DFT results

We ran r2SCAN, of the electrons alone, at long wavelengths on orthorhombic perovskite calcium hafnium oxide and found that its Δn is 0.017 and its index of refraction (n) is 2.021.
When Ca3Ga2N4 [#15] is calculated with Boltzmann equation in r2SCAN, the proportion of κL due to wave-like phonon tunnelling at room temperature (Boltzmann equation, r2SCAN) is 11.45 %, the κph anisotropy ratio (max/min, 300 K, r2SCAN-BTE) is 1.43, the lowest directional κL at room temperature (r2SCAN, phonon BTE) is 3.98 W/(m·K), the average phonon linewidth-to-frequency ratio at room temperature from the Boltzmann transport equation with r2SCAN is 2.32 %, the κl,avg (300 K, phonon BTE, r2SCAN) is 4.70 W/(m·K) and the r²SCAN κl,avg at room temperature and grain size d = 20 nm is 2.33 W/(m·K).
When V6GeC3 [#11] is calculated with r²SCAN, the B0 is 234 GPa.
We ran r2SCAN+U on NiAsO3 [#1] and found that its phonon mean free path at 50% cumulative lattice thermal conductivity at room temperature (BTE, r2SCAN+U) is 41.1 nm and its r2SCAN+U BTE 4ph share of heat-carrying phonon scattering at room temperature is 5.0 %.
We ran r²SCAN on Ba3Nb6Si4O26 [#189] and found that its calculated electronic band gap is 2.92 eV.
We ran r2SCAN+U on inverse spinel nickel gallium oxide [#74] and found that its formation energy is -1.95 eV atom⁻¹.
We ran harmonic phonons (r2SCAN+U, with PBEsol+U's Born charges) on Ca2CoSi2O7 [P-421m] and found that its lowest q = 0 optical phonon wavenumber at the r2SCAN+U level (negative for an unstable mode) is 47 cm^-1, its r2SCAN+U wavenumber of the highest optical mode at Γ excluding the non-analytical term is 1028 cm^-1, its lowest phonon frequency at cell-doubling wave vectors (r2SCAN+U, negative if imaginary) is -29 cm^-1, its largest imaginary phonon frequency (r2SCAN+U, reported as negative, 0 if none) is -35 cm^-1 and its maximum phonon frequency ω_max calculated with r²SCAN+U is 1083 cm^-1.
We ran HSE on YZnAsO [#129] and found that its calculated lowest direct bandgap is 1.81 eV, its calculated density is 5.89 g cm⁻³ and its E_hull (compound itself excluded from the hull) is -15 meV/atom. When it is measured, the band gap is 1.9 eV (optical).
We ran HSEsol on PbZrO4 [#88] and found that its formation energy is -2.21 eV atom⁻¹.
When Ca4LaTe5 [I4/mmm] is calculated with GGA-PBEsol, the B0 is 45 GPa.
We ran r2SCAN+rVV10 on SnV4O12 [P-1] and found that its formation energy is -2.38 eV atom⁻¹.
We ran AMSET without the carriers' screening of phonons (r2SCAN's bands fitted to HSE06's, with spin-orbit coupling) on Cu2InGaTe4 [#82] and found that its relative contribution of polar optical phonons to hole scattering in the pure crystal at 600 K is 90 %, its best-to-worst-axis S²σ ratio at 600 K from AMSET, at the hole concentration that maximises the best-axis S²σ is 1.0, its p-type PF_max (AMSET, best axis, 600 K) is 27.3 μW/(cm K²), its p-type conductivity at p = 10¹⁹ cm⁻³ and 600 K (AMSET) is 111 S/cm and its μp from AMSET at 600 K and 10¹⁹ holes/cm³ is 70 cm²/Vs.
When NdMoO4 [#15] is calculated with HSE (remark: 4f levels left out), the calculated lowest direct bandgap is 1.33 eV.
When Al2MoO6 [#136] is calculated with Boltzmann equation in r2SCAN+U, the proportion of κ_lat carried by intermode tunnelling at room temperature calculated with r2SCAN+U is 5.61 %, the lattice thermal conductivity anisotropy κ_max/κ_min at room temperature (r2SCAN+U, BTE) is 1.17, the lowest directional κL at room temperature (r2SCAN+U, phonon BTE) is 11.45 W/(m·K), the mean fractional phonon linewidth ⟨Γ/ω⟩ at room temperature from r²SCAN+U is 1.9 % and the r2SCAN+U BTE lattice thermal conductivity κ_lat at room temperature, averaged over x, y and z is 12.77 W/(m·K).
We ran r²SCAN on CaHoFe2O6 [Pmn21] and found that its calculated density is 6.31 g cm⁻³ and its E_hull (compound itself excluded from the hull) is 3 meV/atom.
We ran HSE on Li2VF6 [#136] and found that its calculated lowest direct bandgap is 3.48 eV.